DFT results

Within DFT (PBEsol), BeReTi2 (Pmma) is found to have a cell volume per atom of 13.8 Å3/atom.
Within DFT (r2SCAN), Zr2Sm2O5SeS (I4mm) is found to have a cell volume per atom of 17.5 Å3/atom.
Within r2SCAN+rVV10, MgCdZn2Se4 (R3m) is found to have a cell volume per atom of 24.8 Å3/atom.
Na3Nb2O4 (P-3m1) was studied in r2SCAN+rVV10, where its cell volume per atom equals 12.5 Å3/atom.
Within DFT (r2SCAN), In8RuNi15Mg8 (F-43m) is found to have a cell volume per atom of 14.4 Å3/atom.
Nb3Pb4Se6 (P31m) was studied in r2SCAN+rVV10, where its cell volume per atom equals 25.8 Å3/atom.
Within hybrid DFT (HSE06), W9UO30 (Pmma) is found to have a cell volume per atom of 14.2 Å3/atom.
Rh3Y5 (P4/mmm) was studied in DFT (r2SCAN), where its cell volume per atom equals 24.1 Å3/atom.
Sc2Ba2O5 (P4/mbm) was studied in DFT (r2SCAN), where its cell volume per atom equals 15.7 Å3/atom.
Within DFT (r2SCAN), Dy2Ir3Ga9 (Cmcm) is found to have a cell volume per atom of 16.4 Å3/atom.
Ti11IrO24 (P2) was studied in r2SCAN+U, where its cell volume per atom equals 10.3 Å3/atom.
Co6O12H5 (P21/m) was studied in r2SCAN+U, where its cell volume per atom equals 7.5 Å3/atom.
Within DFT (r2SCAN), MoHf4C5 (C2/m) is found to have a cell volume per atom of 12.0 Å3/atom.
Within DFT (r2SCAN), WTi4C4N (R-3m) is found to have a cell volume per atom of 10.0 Å3/atom.
Within DFT (r2SCAN), Ru36YLa11Si23C (Amm2) is found to have a cell volume per atom of 16.5 Å3/atom.
Within r2SCAN+rVV10, Al2LiPN4 (Pmn21) is found to have a cell volume per atom of 9.8 Å3/atom.
Within r2SCAN+rVV10, LiCu4Mg10In5Te20 (I-4) is found to have a cell volume per atom of 31.9 Å3/atom.
TiTa2Si6 (Cmcm) was studied in r2SCAN+rVV10, where its cell volume per atom equals 14.6 Å3/atom.
Within DFT (r2SCAN), Ta3Co2OsN (Fd-3m) (no spin) is found to have a cell volume per atom of 13.0 Å3/atom.
Within r2SCAN+rVV10, CsAuSn15Te15 (P1) is found to have a cell volume per atom of 32.3 Å3/atom.
Within r2SCAN+rVV10, LiMgGa3SiTe2Se6 (P1) is found to have a cell volume per atom of 26.1 Å3/atom.
Within hybrid DFT (HSE06), GeSi3O7 (P32) is found to have a cell volume per atom of 13.4 Å3/atom.
Within DFT (r2SCAN), Nb2SnO4 (Pmma) is found to have a cell volume per atom of 14.1 Å3/atom.
Ir2RbB2 (I4/mmm) was studied in r2SCAN+rVV10, where its cell volume per atom equals 19.0 Å3/atom.
BeSiN2 (P212121) was studied in DFT (r2SCAN), where its cell volume per atom equals 8.7 Å3/atom. In experiments on BeSiN2 (Pna21), the volume is 8.36 Å³/atom (diffraction).
GaNiCoMn (P4/nmm) was studied in DFT (r2SCAN), where its cell volume per atom equals 11.8 Å3/atom.
Hf2MnLu2N5 (C2/m) was studied in DFT (r2SCAN), where its cell volume per atom equals 12.1 Å3/atom.
Within r2SCAN+rVV10, K12(AsO5)(AsO4)3 (P1) is found to have a cell volume per atom of 17.3 Å3/atom.
Sn2Te5 (R-3m) was studied in r2SCAN+rVV10, where its cell volume per atom equals 32.3 Å3/atom.
Within DFT (r2SCAN), Zr9Co2S6 (P-62m) is found to have a cell volume per atom of 21.5 Å3/atom.
Within B3LYP, Cd7BeSi8As12P4 (P1) is found to have a cell volume per atom of 23.6 Å3/atom.
NbRb3O4 (P213) was studied in hybrid DFT (HSE06), where its cell volume per atom equals 22.5 Å3/atom.